Mo3Ir (space group Pm-3n) / HSE06 / V/N: 15.1 Å^3/atom
CdBePo₂ (space group Pmn2₁, orthorhombic) / PET-MAD-S 1.6 (machine-learned potential) / isotropic shear modulus μ (Hill approximation): 17.50 GPa / Young's modulus E in the Hill approximation: 45.74 GPa / Hill-averaged Poisson ratio: 0.307 / longitudinal wave speed cL in a polycrystal: 2.945 km s⁻¹ / S-wave velocity of the polycrystalline material: 1.555 km s⁻¹ / ΘD (elastic): 164.9 K
Na₃SbS₂Se₂ (space group Fmm2, orthorhombic) / PET-OMAD-S+D3(BJ) (machine-learned potential) / V/N: 22.3 Å^3/atom
BaSi2 (space group P63/mmc), on the lattice of SrSi2 / r2SCAN / electronic DOS in a window of about ±0.4 eV centered on the Fermi energy: 0.309 states/eV per atom / direction-averaged Drude plasma frequency: 3.957 eV / ωp (basal plane): 4.121 eV / c-axis unscreened plasma energy: 3.605 eV / direction-averaged ρλ: 22.21 10⁻¹⁶ Ω m² / ρλ perpendicular to the c-axis: 21.15 10⁻¹⁶ Ω m²
Al₂Ga₂BSb₅ (space group R3m, rhombohedral) / PBEsol (remark: without LO-TO splitting) / top zone-centre optical mode: 537 cm^-1
GaRbGeBr₆ (space group P312, trigonal) / PET-OMat-S (machine-learned potential) / V/N: 37.1 Å^3/atom
Hf2RhAu3 (space group P4mm), +0.5% uniaxial strain along [110] / HISS / calculated band-gap energy: 0.00 eV
ZrTi3N2 (space group Amm2) / r2SCAN / mass per unit volume: 5.497 g/cc / mean nearest-neighbor separation: 2.108 angstrom / lattice parameter a: 3.097 angstrom / unit cell dimension b: 6.997 angstrom / lattice parameter c: 7.329 angstrom / mean bond length at the Zr site for 3-fold coordination: 2.244 angstrom
HfNb₂N (hafnium niobium nitride) (space group P4/nmm, tetragonal), +2% (001) biaxial strain / LDA (remark: doubtful: the average over energy may be far from the value at the Fermi level itself, and can even change the other way) / electronic DOS in a window of about ±0.2 eV centered on the Fermi energy: 0.698 states/eV per atom
AgHSe (space group Aem2, orthorhombic), +3% (100) biaxial strain / optB88-vdW / lowest optical-branch frequency at the BZ center (negative for an imaginary mode): 49.57 cm^-1
Ga₂In₃AsSb₄ (space group R3m, rhombohedral) / r2SCAN / lowest optical-branch frequency at the BZ center (negative for an imaginary mode): 28.12 cm^-1
MoP (space group P-6m2) / PET-OMAD-S (machine-learned potential) (remark: without LO-TO splitting) / top zone-centre optical mode: 402 cm^-1; vs lab value: highest zone-centre phonon = 409 cm⁻¹ (single crystal, Raman at room temperature)
Zn₃HgSeTe₃ (space group R3m, rhombohedral), external pressure of 3 GPa / PBEsol+D3(BJ) (remark: without LO-TO splitting) / top zone-centre optical mode: 250 cm^-1
Pb2Ge2STe3 (space group R3m) / LC-ωPBE / calculated band-gap energy: 4.22 eV
rock-salt GaN (space group Fm-3m) / RPA@r2SCAN / enthalpy of formation: -0.16 eV per atom; vs lab value: GaN (P63mc): formation enthalpy = -100 kJ/mol
CaLaNi₂As₂ (calcium lanthanum nickel arsenide) (space group P3̄m1, trigonal) / optB86b-vdW (remark: doubtful: it includes the strain energy of another functional's geometry) / enthalpy of formation: -0.98 eV per atom
HgPbCd₂STe₃ (space group Pm, monoclinic) / rSCAN / V/N: 35.5 Å^3/atom
intermetallic NbPd₂ (space group Immm, orthorhombic) / r2SCAN (remark: without LO-TO splitting) / top zone-centre optical mode: 195 cm^-1
Sr₃PbO₄ (strontium lead oxide) (space group Amm2, orthorhombic), +1.5% (100) biaxial strain / r2SCAN (remark: without LO-TO splitting) / top zone-centre optical mode: 299 cm^-1
intermetallic ZrTaAu (space group P4/nmm, tetragonal) / r2SCAN / lattice parameter a: 3.485 angstrom / lattice parameter c: 9.487 angstrom / mass per unit volume: 13.52 g/cc / mean nearest-neighbor separation: 2.856 angstrom / mean bond length at the Au site for 14-fold coordination: 3.106 angstrom
NiAs-type CuSn (space group P6₃/mmc, hexagonal) / PBEsol / lowest optical-branch frequency at the BZ center (negative for an imaginary mode): 115.8 cm^-1
intermetallic MgYPd₂ (space group P4/mmm, tetragonal) / TM / enthalpy of formation: -0.69 eV per atom
intermetallic PdPt₅Ag₂ (space group Immm, orthorhombic), -1.6% uniaxial strain parallel to [001] / PBEsol / calculated band-gap energy: 0.00 eV
LuSbI₆ (space group C2, monoclinic) / SevenNet-0+D3(BJ) (machine-learned potential) / incompressibility: 12 GPa
Fe₆AlGe (iron aluminum germanide) (space group P4/mmm, tetragonal) / PBEsol+DMFT / largest paramagnetic-state d-shell local moment at long times: 1.718 μB / maximum equal-time d-shell moment: 2.287 μB
In₃Al₃P₅Bi (space group P3m1, trigonal) / HSE03 / calculated band-gap energy: 0.00 eV
Sn₂Ti₃S₅Se₅ (space group P3m1, trigonal), with the lattice vectors of Hf₃Sn₂S₅Se₅ / r2SCAN+D3(BJ) (remark: without LO-TO splitting) / top zone-centre optical mode: 334 cm^-1
AlB₅P₅As (space group Pm, monoclinic), -1% uniaxial strain parallel to [010] / AM05 / calculated band-gap energy: 0.00 eV
Sr₄RuN₄ (strontium ruthenium nitride) (space group C2/c, monoclinic) / SevenNet-0 (machine-learned potential) / maximum phonon frequency at Γ (simulation cell): 574.6 cm^-1
Fr2Cs3HBr4 (space group Cm) / r2SCAN / V/N: 47.5 Å^3/atom
ordered Cd₀.₂₅Mg₀.₇₅S (space group Pmm2, orthorhombic) / r2SCAN / lowest optical-branch frequency at the BZ center (negative for an imaginary mode): 62.47 cm^-1 / average electronic part of the relative permittivity: 4.124 / direction-averaged n(0): 2.031
Sc₂SSe₂ (space group Immm, orthorhombic) / r2SCAN / V/N: 23.3 Å^3/atom